Computed values

| Compound | Space group | Case | observed | Theory | Result |
|---|---|---|---|---|---|
| tetragonal ordered Sc₀.₂₅Ga₀.₅Al₀.₂₅N | No. 111 | at 8 GPa | - | PBEsol | lattice constant a 4.520 Å; lattice constant c 4.447 Å; density 4.888 g/cm³; mean distance to the nearest neighbour 1.915 Å; shortest distance from Ga to its first shell of neighbours 1.940 Å; longest distance from Ga to its first shell of neighbours 1.940 Å |
| rhombohedral Fe₃TiO₆ | No. 146 | - | - | PBE | lattice constant a 5.062 Å; lattice constant c 14.02 Å; density 4.985 g/cm³; mean distance to the nearest neighbour 1.935 Å; shortest distance from Fe to its first shell of neighbours 1.942 Å; longest distance from Fe to its first shell of neighbours 2.178 Å |
| ZrMn6Sn6 | P6/mmm | - | a = 5.462, c = 8.992 Å (300 K, neutron powder diffraction) | PBEsol | lattice constant a 5.321 Å; lattice constant c 8.826 Å; density 8.693 g/cm³; mean distance to the nearest neighbour 2.702 Å |
| monoclinic Sn₂Cu₃Ag₃ | No. 6 | -1.5% uniaxial strain along [010] | - | LDA | lattice constant a 5.001 Å; lattice constant b 4.400 Å; lattice constant c 5.648 Å; density 10.05 g/cm³; mean distance to the nearest neighbour 2.698 Å; shortest distance from Sn to its first shell of neighbours 2.696 Å |
| orthorhombic NbZr₂HfN₄ | No. 65 | - | - | PBEsol | lattice constant a 6.366 Å; lattice constant b 8.993 Å; lattice constant c 3.174 Å; density 9.318 g/cm³; mean distance to the nearest neighbour 2.233 Å; shortest distance from Nb to its first shell of neighbours 2.272 Å |
| tetragonal RuTiBa₂O₆ | No. 123 | -2% biaxial strain in the (001) plane | - | PBEsol | lattice constant a 3.884 Å; lattice constant c 8.105 Å; density 7.058 g/cm³; mean distance to the nearest neighbour 2.114 Å; shortest distance from Ru to its first shell of neighbours 1.942 Å; longest distance from Ru to its first shell of neighbours 2.052 Å |
| BiFeO2S | Pmm2 | - | - | rev-vdW-DF2 | lattice constant a 3.511 Å; lattice constant b 4.342 Å; lattice constant c 4.996 Å; density 7.171 g/cm³; mean distance to the nearest neighbour 2.054 Å |
| monoclinic ordered PtGe₀.₂₅Si₀.₇₅ | No. 6 | +1% biaxial strain in the (001) plane | - | PBE | lattice constant a 5.766 Å; lattice constant b 3.688 Å; lattice constant c 5.990 Å; density 12.22 g/cm³; mean distance to the nearest neighbour 2.449 Å; shortest distance from Pt to its first shell of neighbours 2.422 Å |
| SnSiO4 | Cmmm | -3% biaxial strain in the (100) plane | - | PBEsol | lattice constant a 6.368 Å; lattice constant b 6.243 Å; lattice constant c 2.868 Å; density 6.138 g/cm³; mean distance to the nearest neighbour 1.826 Å; shortest distance from O to its first shell of neighbours 1.773 Å |
| rhombohedral SnCdFe₃ | No. 160 | -1.5% biaxial strain in the (0001) plane | - | PBE | lattice constant a 5.218 Å; lattice constant c 20.07 Å; density 8.396 g/cm³; mean distance to the nearest neighbour 2.573 Å; shortest distance from Sn to its first shell of neighbours 2.626 Å; longest distance from Sn to its first shell of neighbours 3.014 Å |
| orthorhombic AuSi₄ | No. 68 | - | - | PBEsol | lattice constant a 5.591 Å; lattice constant b 10.14 Å; lattice constant c 5.638 Å; density 6.430 g/cm³; mean distance to the nearest neighbour 2.450 Å |
| orthorhombic NbTiSiGe | No. 47 | +2% uniaxial strain along [001] | - | PBEsol | lattice constant a 3.535 Å; lattice constant b 4.577 Å; lattice constant c 7.685 Å; density 6.450 g/cm³; mean distance to the nearest neighbour 2.592 Å; shortest distance from Ge to its first shell of neighbours 2.568 Å |
| tetragonal Ga₄Pt₄YLa | No. 99 | +1% biaxial strain in the (001) plane | - | PBEsol | lattice constant a 4.197 Å; lattice constant c 10.54 Å; density 11.51 g/cm³; mean distance to the nearest neighbour 2.624 Å; shortest distance from Ga to its first shell of neighbours 2.407 Å; longest distance from Ga to its first shell of neighbours 2.549 Å |
| trigonal Sn₄Si₄C₅Ge₃ | No. 156 | - | - | rev-vdW-DF2 | lattice constant a 3.280 Å; lattice constant c 29.09 Å; density 5.300 g/cm³; mean distance to the nearest neighbour 2.222 Å |
| L12 Fe3Pt | Pm-3m | - | a = 3.73 Å (L1_2, ordered, below 850 C) | PBEsol | lattice constant a 3.667 Å; density 12.21 g/cm³; mean distance to the nearest neighbour 2.593 Å |
| tetragonal ordered Ba₀.₅Sr₀.₅Hf₀.₅Zr₀.₅O₃ | No. 131 | - | - | PBEsol | lattice constant a 5.861 Å; lattice constant c 8.288 Å; density 6.890 g/cm³; mean distance to the nearest neighbour 2.241 Å |
| CoAu2Ag | C2/m | - | - | PBEsol | lattice constant a 9.128 Å; lattice constant b 2.769 Å; lattice constant c 4.987 Å; density 15.04 g/cm³; mean distance to the nearest neighbour 2.699 Å; β of the conventional cell 100.7 ° |
| CoAl | P63/mmc | spins ferromagnetic | Co0.4989Al0.4989 (alloy, B2, Pm-3m): density 6000 kg/m³ (polycrystal) | PBEsol | lattice constant a 2.683 Å; lattice constant c 7.689 Å; density 5.952 g/cm³; mean distance to the nearest neighbour 2.469 Å |
| tetragonal SnSb₂Te₄ | No. 119 | - | SnSb2Te4 (trigonal, R-3m): density 6.493 g/cm³ (calculated from lattice parameters) | r²SCAN | lattice constant a 6.182 Å; lattice constant c 12.33 Å; density 6.149 g/cm³; mean distance to the nearest neighbour 3.065 Å |
| BeF2 | P6222 | - | a = 4.9, c = 5.38 Å (diffraction); BeF2 (amorphous, glass): density 1.982 g/cm³ | PBEsol | lattice constant a 4.884 Å; lattice constant c 5.351 Å; density 2.118 g/cm³; mean distance to the nearest neighbour 1.551 Å |
| VW3 | Cmmm | +0.5% biaxial strain in the (001) plane | - | PBEsol | lattice constant a 3.127 Å; lattice constant b 4.457 Å; lattice constant c 8.679 Å; density 16.54 g/cm³; mean distance to the nearest neighbour 2.650 Å; shortest distance from W to its first shell of neighbours 2.625 Å |
| orthorhombic NiPtGe₂ | No. 26 | - | - | PBE | lattice constant a 3.606 Å; lattice constant b 6.067 Å; lattice constant c 5.583 Å; density 10.85 g/cm³; mean distance to the nearest neighbour 2.424 Å; shortest distance from Ge to its first shell of neighbours 2.409 Å |
| rhombohedral ordered BiSbS₁.₅Te₁.₅ | No. 160 | +1% biaxial strain in the (001) plane | - | PBE+D3(BJ) | lattice constant a 4.176 Å; lattice constant c 56.46 Å; density 6.660 g/cm³; mean distance to the nearest neighbour 2.921 Å; shortest distance from Bi to its first shell of neighbours 2.776 Å; longest distance from Bi to its first shell of neighbours 3.036 Å |
| trigonal AlIn₅N₆ | No. 157 | - | - | r²SCAN | lattice constant a 6.013 Å; lattice constant c 5.601 Å; density 6.488 g/cm³; mean distance to the nearest neighbour 2.044 Å |